1. PtPb2 [No. 157]: SevenNet-l3i5 (machine-learned potential) V/N 27.2 Å3/atom
2. CuMn2SbSe4 [No. 8]: LDA (remark: doubtful: it includes the strain energy of another functional's geometry) enthalpy of formation -0.05 eV/atom
3. ordered Ga0.5Al0.5N [No. 8], under uniaxial strain of +1% in the [010] direction, other dimensions fixed: HSE06@PBE calculated bandgap 4.23 eV
4. Be3MnAu3Hg [No. 146], +3% isotropic strain within the (0001) plane: PBEsol out-of-plane strain ε_⊥ for the (0001) orientation -2.760 %
5. Ba3Al2Sn2 [No. 71], +0.8% isotropic strain within the (001) plane: r²SCAN lattice parameter a 4.649 Å, cell parameter along the b axis 5.321 Å, cell length c 20.61 Å, crystal density 4.582 g/cm³, average nearest-neighbor distance 3.096 Å, minimum first-shell distance around Al 2.545 Å; vs lab value: Ba3Al2Sn2 (Immm): a = 4.594, b = 5.23, c = 20.634 Å (diffraction, on the paper's own axes)
6. CoNiCuAl [F-43m]: MACE-MPA-0 (machine-learned potential) (remark: not the ground state) enthalpy of formation -0.18 eV/atom
7. Li2BaTa2O7 [No. 139], -1.5% [110] uniaxial strain: vdW-DF-cx hole conductivity effective mass (directional harmonic mean) 1.341 mₑ
8. CdPTe3 [No. 12]: PBE+D3(BJ) (remark: doubtful) hole conductivity effective mass (directional harmonic mean) 0.415 mₑ
9. HfCoAl [No. 38]: PBE V/N 15.2 Å3/atom
10. Hf5CN4 [No. 166], -0.75% [1-100] uniaxial strain: PBE calculated bandgap 0.00 eV
11. CaCdZn10 [P6/mmm]: LDA V/N 15.0 Å3/atom
12. Sr2HfRuO6 [I4/m]: LDA N(E) within ~0.2 eV of E_F 0.328 states/eV per atom, spin polarization near the Fermi level -68.17 %, maximum spin magnetic moment on a single atom 1.361 Bohr magnetons
13. ordered Mo0.25W0.75S2 [No. 44], +1.6% (001) biaxial strain, out-of-plane dimension fixed: GFN1-xTB (tight binding) calculated bandgap 1.27 eV; vs lab value: Mo0.25W0.75S2 (alloy, P63/mmc): optical gap = 1.9 eV (1 layer, reflectance contrast at room temperature)
14. Li2ZnSnS4 [No. 121], -1.5% [100] uniaxial strain: r²SCAN E(ε) − E(0) 0.434 meV atom⁻¹, uniaxial stress σ (positive in tension) -0.401 GPa
15. Mg2PCl [No. 160]: SCAN calculated bandgap 0.65 eV
16. trigonal Te [No. 154], -0.8% [11-20] uniaxial strain: WC V/N 31.7 Å3/atom; vs lab value: unstrained Te (P3121): volume = 33.99 Å³/atom (diffraction)
17. CrSi2 [P6422], +2.4% uniaxial strain along [0001], other dimensions held: r²SCAN hole conductivity effective mass (directional harmonic mean) 1.222 mₑ, E(ε) − E(0) 8.833 meV atom⁻¹, uniaxial stress σ (positive in tension) 9.827 GPa; vs lab value: unstrained CrSi2 (C40, P6222): hole mass = 5 m_e (density-of-states, approximate)
18. HfTiO4 [P21], +1% uniaxial strain along [100], other dimensions held: PBE (remark: doubtful) electron effective mass 4.18 mₑ
19. alpha-Sn: PBE Poisson's ratio (Hill) 0.266, empirical Vickers hardness estimate 2.994 GPa, polycrystalline P-wave velocity 3.407 km/s, polycrystalline transverse sound velocity 1.924 km/s, Debye temperature (elastic) 191.6 K; vs lab value: Debye temperature = 210 K (gray, calorimetric, low-temperature limit); Sn (I41/amd): Poisson's ratio = 0.33 (293 K, annealed), Knoop hardness = 7.1 kgf/mm² (100 g load, mechanically polished), transverse speed of sound = 1.67 km/s (293 K, isotropic solid); Sn (white, I41/amd): longitudinal speed of sound = 3.3 km/s (298 K)
20. CuAu-type CuInS2: PBE calculated bandgap 0.00 eV; vs lab value: CuInS2 (I-42d): band gap = 1.55 eV (bulk)
21. ZnSnN2 [No. 29]: r²SCAN V/N 13.6 Å3/atom
22. cubic ZrO2 [Fm-3m], at 4 GPa: PBEsol softest optical mode frequency at q = 0 (negative if unstable) 263.3 cm-1
23. YScO3 [P63/mmc]: PBE0 calculated min. direct gap 5.688 eV
24. rutile RuO2, -1% [001] uniaxial strain: PW91 N(E) within ~0.2 eV of E_F 0.608 states/eV per atom, E(ε) − E(0) 1.318 meV atom⁻¹, uniaxial stress σ (positive in tension) -3.910 GPa